Calculated properties

| Formula | Space group | Case | measured | Functional | Remark | Result |
|---|---|---|---|---|---|---|
| WFe | Cmmm | - | - | EAM (force field) | - | cell volume per atom 13.8 A^3/atom |
| Ga2S3 | Imm2 | - | Ga2S3 (Cc): highest zone-centre phonon = 407 cm⁻¹ (powder, Raman scattering) | DFT (LDA) | without LO-TO splitting | top zone-centre optical mode 398 1/cm |
| RuFe | Pm-3m | - | - | vdW-DF-cx | - | density of states N(E) averaged over approximately E_F ± 0.2 eV 1.345 states/eV per atom; average v_F 3.865 10⁵ m/s; spin polarisation near the Fermi level -17.44 %; largest single-site spin moment (m_max) 2.493 μ_B |
| Mg2AsO5 | Pnnm | uniaxial strain ∥ [010]: -2% | - | DFT (PBEsol) | - | a 8.262 Å; unit cell dimension b 8.221 Å; lattice constant c 6.176 Å; D_calc 3.222 g cm⁻³; mean nearest-neighbor separation 1.809 Å; shortest center-to-vertex distance in the As coordination polyhedron 1.711 Å |
| Cu3VSe2S2 | Cmm2 | biaxially strained by +1.2% in the (010) plane | - | DFT (r2SCAN) | - | cell volume per atom 20.9 A^3/atom |
| W3MoSe8 | Pmm2 | +1.6% uniaxial strain along [100], other dimensions held | - | GFN1-xTB (tight binding) | - | electron band mass 0.77 mₑ |
| 1T-TaS2 | - | external pressure of 4 GPa | - | PBE+D3(BJ) | - | lowest zone-center optical phonon frequency (negative if imaginary) 241.9 1/cm |
| W3P | I-42m | - | - | DFT (PBEsol) | - | heat of formation -0.19 eV/atom |
| PdPt3SiGe3 | Pm | - | - | DFT (PBEsol) | - | D_calc 12.33 g cm⁻³; mean nearest-neighbor separation 2.469 Å; a 5.696 Å; unit cell dimension b 3.647 Å; lattice constant c 6.078 Å; β angle of the conventional unit cell 90.07 deg |
| WMoS3Se | Cm | +1.5% (100) biaxial strain, out-of-plane dimension fixed | - | SevenNet-0+D3(BJ) (machine-learned potential) | - | elastic strain energy 6.454 meV atom⁻¹; direction-averaged in-plane stress σ_ip (positive for tension) 3.753 GPa |
| PbBiScTe4 | I-4m2 | - | - | PET-MAD-S 1.6 (machine-learned potential) | - | lowest zone-center optical phonon frequency (negative if imaginary) -45.22 1/cm |
| CrW2CN2 | Imm2 | - | - | DFT (PBEsol) | not the ground state | magnetic moment per atom 0.41 μB/atom |
| Zr2TiSSe5 | Cm | - | - | PBE+D3(BJ) | - | cell volume per atom 22.7 A^3/atom |
| ZrSSe | P3m1 | - | - | rev-vdW-DF2 | - | D_calc 4.708 g cm⁻³; mean nearest-neighbor separation 2.608 Å; a 3.709 Å; lattice constant c 5.988 Å; average Zr-site bond length (6 nearest neighbors) 2.632 Å |
| InGa3Se4 | P3m1 | - | - | PBE+D3 | - | electron band mass 0.09 mₑ |
| Cr2AsBr2I | Pmm2 | - | - | DFT (LDA) | - | density of states N(E) averaged over approximately E_F ± 0.2 eV 0.319 states/eV per atom; spin polarisation near the Fermi level 94.72 %; largest single-site spin moment (m_max) 3.478 μ_B |
| LuBiAl2O6 | R3 | biaxially strained by +1.2% in the (0001) plane | - | DFT (PBE) | - | cell volume per atom 11.1 A^3/atom |
| Hf3Zr2CN4 | Immm | - | - | MACE-MPA-0 (machine-learned potential) | - | B_0 278 GPa |
| InNi2Sb | P-6m2 | - | - | DFT (PBE) | - | cell volume per atom 17.6 A^3/atom |
| NiCu | Pmmn | biaxially strained by -0.75% in the (001) plane | - | DFT (PBEsol) | - | cell volume per atom 10.8 A^3/atom |
| PbTiO3 | I4/mcm | - | - | DFT (PBE) | - | computed electronic band gap 1.61 eV |
| GeC5Si2 | Cm | uniaxial strain ∥ [100]: -1% | - | HSE06@PBE | - | computed electronic band gap 2.04 eV |
| CaMnO2 | C2/m | biaxially strained by -1.6% in the (001) plane | - | DFT (PBE) | doubtful | m_h* (harmonic average over directions) 1.309 mₑ |
| t-ZrO2 | - | external pressure of 6 GPa | ZrO2 (tetragonal, P42/nmc) at ambient pressure: highest zone-centre phonon = 648 cm⁻¹ (powder, Raman spectroscopy) | DFT (r2SCAN) | without LO-TO splitting | top zone-centre optical mode 675 1/cm |
| Sn2BiNbO6 | Amm2 | - | - | MACE-MPA-0 (machine-learned potential) | - | heat of formation -1.79 eV/atom |
| wurtzite GaAs | P63mc | - | GaAs (F-43m): Young's modulus = 117 GPa; GaAs (phase not stated): shear modulus = 46.6 GPa (isotropic average) | PET-OMat-S (machine-learned potential) | - | shear modulus (VRH average) 37.88 GPa; E_VRH 93.27 GPa; total energy per atom referenced to the zinc-blende (B3) structure 3.94 meV atom⁻¹ |
| ζ-Nb2O5 | - | - | volume = 11.91 Å³/atom (diffraction) | DFT (r2SCAN) | - | cell volume per atom 12.1 A^3/atom |
| FePtNi2 | Pmm2 | uniaxial strain ∥ [100]: +1.5% | - | DFT (PBEsol) | - | computed electronic band gap 0.00 eV |
| CsKWF6 | P4/nmm | - | - | PET-MAD-S 1.6 (machine-learned potential) | - | cell volume per atom 18.3 A^3/atom |
| ScMn2O5 | Cmcm | - | - | PBE+U | - | a 3.973 Å; unit cell dimension b 9.834 Å; lattice constant c 9.857 Å |
| SiPBr | Ima2 | - | - | DFT (LDA) | - | computed electronic band gap 0.85 eV |
| BaHfS3 | P3m1 | - | - | DFT (PBE) | - | m_h* (harmonic average over directions) 0.859 mₑ |